First-principles data

With DFT-r2SCAN, we obtain for tetragonal CoPd₄Ni₂Cu (P4mm) (+1% equibiaxial strain in (001)) (remark: doubtful: the k-mesh, or the interpolation on it, may be too coarse) a magnetic moment per atom of 0.61 μB/atom.

With DFT-PBEsol, we obtain for an isolated sheet of CrOCl a magnetic moment per atom of 1.00 μB/atom.

Calculations on monoclinic TiZrVTe₆ (Cm) with MS-PBEl yield a magnetic moment per atom of 0.20 μB/atom.

Calculations on hexagonal Mo₃VS₈ (P-6m2) (4.5 GPa) with HSE06+D3(BJ) yield a magnetic moment per atom of 0.08 μB/atom.

Calculations on rhombohedral AlNiO₃ (R3c) (with the lattice vectors of TiNiO₃) with DFT-r2SCAN yield a magnetic moment per atom of 0.20 μB/atom.

Calculations on SrNiO2 (Cmcm) with DFT-r2SCAN yield a magnetic moment per atom of 0.50 μB/atom.

With DFT-HSE06, we obtain for tetragonal UAuSb₂ (P4/nmm) ((001) in-plane biaxial strain of +3%, no out-of-plane cell relaxation) a magnetic moment per atom of 0.00 μB/atom. Measurements on unstrained UAuSb2 (P4/nmm) find a saturation moment per atom of 0.2 μB (1.9 K, spontaneous magnetization).

With DFT (LDA), we obtain for tetragonal CuFeBi (P4/nmm) (under uniaxial strain of -0.8% in the [001] direction) a magnetic moment per atom of 0.75 μB/atom.

Calculations on monoclinic BaCaIr₂O₈ (C2) with BLYP yield a magnetic moment per atom of 0.15 μB/atom.

Calculations on trigonal Mn₂MoS₄Se₂ (P3m1) with vdW-DF-cx yield a magnetic moment per atom of 0.24 μB/atom.

With r2SCAN+D3(BJ), we obtain for WV2O6 (P42/mnm) (+1.5% uniaxial strain along [100]) a magnetic moment per atom of 0.44 μB/atom.

Calculations on rhombohedral ScInGaTiO₆ (R3) (with the lattice vectors of ScInGaCrO₆) with DFT-r2SCAN yield a magnetic moment per atom of 0.10 μB/atom.

Calculations on trigonal Cs₂LiCrH₆ (P-3m1) (with the lattice vectors of Rb₂LiCrH₆) with DFT (LDA) yield a magnetic moment per atom of 0.30 μB/atom.

With DFT-HSE06, we obtain for ZnFe2Se4 (C2/m) a magnetic moment per atom of 0.86 μB/atom.

With revPBE0, we obtain for trigonal RbFeO₆I (P312) (20 GPa) a magnetic moment per atom of 0.22 μB/atom.

Calculations on MnB4 (Immm) (spins parallel) with BEEF-vdW yield a magnetic moment per atom of 0.11 μB/atom.

Calculations on tetragonal SmCr₂Si₂ (I4/mmm) with DFT-PBEsol (remark: doubtful: the run may have ended in a false, metastable or unconverged electronic or spin state) yield a magnetic moment per atom of 1.23 μB/atom.

With DFT-r2SCAN, we obtain for Fe2Ti3O8 (C2/m) a magnetic moment per atom of 0.62 μB/atom.

Calculations on hexagonal Fe₃Sn₂Ge (P6/mmm) (↑↑↓ spin order) with r2SCAN+SOC (remark: doubtful) yield a magnetic moment per atom of 0.31 μB/atom.

With DFT-r2SCAN, we obtain for tetragonal MgMnCu₄Zn₂ (P4/mmm) a magnetic moment per atom of 0.00 μB/atom.

Calculations on trigonal CrVHfN₃ (P3m1) with DFT-PBEsol yield a magnetic moment per atom of 0.37 μB/atom.

With LDA (VWN), we obtain for tetragonal MnPd₅Bi (P4/mmm) (↑↑↓ spin order) a magnetic moment per atom of 0.20 μB/atom.

Calculations on orthorhombic NiPd₃ (Cmmm) with DFT-PBEsol yield a magnetic moment per atom of 0.43 μB/atom.

With DFT-r2SCAN, we obtain for Zr2Co3NiSi4 (C222) a magnetic moment per atom of 0.09 μB/atom.